DFT results

Y2H2ClI3 (P3m1), neutral H vacancy defect (site 1 of 2), supercell size: 32 atoms by r2SCAN+D3(BJ) -> calculated largest spacing between adjacent energy levels near the Fermi level 1.786 eV, calculated occupied-unoccupied gap 0.808 eV
Li2BF5 (Fddd), Si substituting for B, sublattice concentration 1/4 by DD-r2SCANH (remark: doubtful) -> calculated largest spacing between adjacent energy levels near the Fermi level 6.996 eV
RuAl2 (I4/mmm), Mg substituting for Ru, 1 in 9 by hybrid DFT (HSE06) -> calculated largest spacing between adjacent energy levels near the Fermi level 0.486 eV, calculated occupied-unoccupied gap 0.486 eV; vs measured: undoped RuAl2 (Fddd): band gap = 0.3 eV (polycrystal, 95% dense, Arrhenius fit of resistivity above 500 K)
RbInMo2O8 (rubidium indium molybdate) (P-3m1) by hybrid DFT (HSE06) -> calculated largest spacing between adjacent energy levels near the Fermi level 5.708 eV, calculated occupied-unoccupied gap 5.708 eV
CsLiCdO2 (C2/m), neutral Cd vacancy defect, supercell size: 30 atoms by vdW-DF-cx -> calculated largest spacing between adjacent energy levels near the Fermi level 1.794 eV, calculated occupied-unoccupied gap 0.000 eV
Ca2LaTaO6 (R-3), neutral O vacancy, 30-atom cell by hybrid DFT (HSE06) -> calculated largest spacing between adjacent energy levels near the Fermi level 3.545 eV, calculated occupied-unoccupied gap 1.464 eV
Mg4SnSiO8 (P3m1), neutral Mg vacancy defect (site 2 of 2), supercell size: 42 atoms by HISS -> calculated largest spacing between adjacent energy levels near the Fermi level 3.157 eV, calculated occupied-unoccupied gap 0.681 eV, total spin magnetic moment of the cell 2 μB, highest spin magnetic moment among all atomic sites 0.582 μB
YCrO4F (C2/m) by HISS -> calculated largest spacing between adjacent energy levels near the Fermi level 4.666 eV, calculated occupied-unoccupied gap 4.666 eV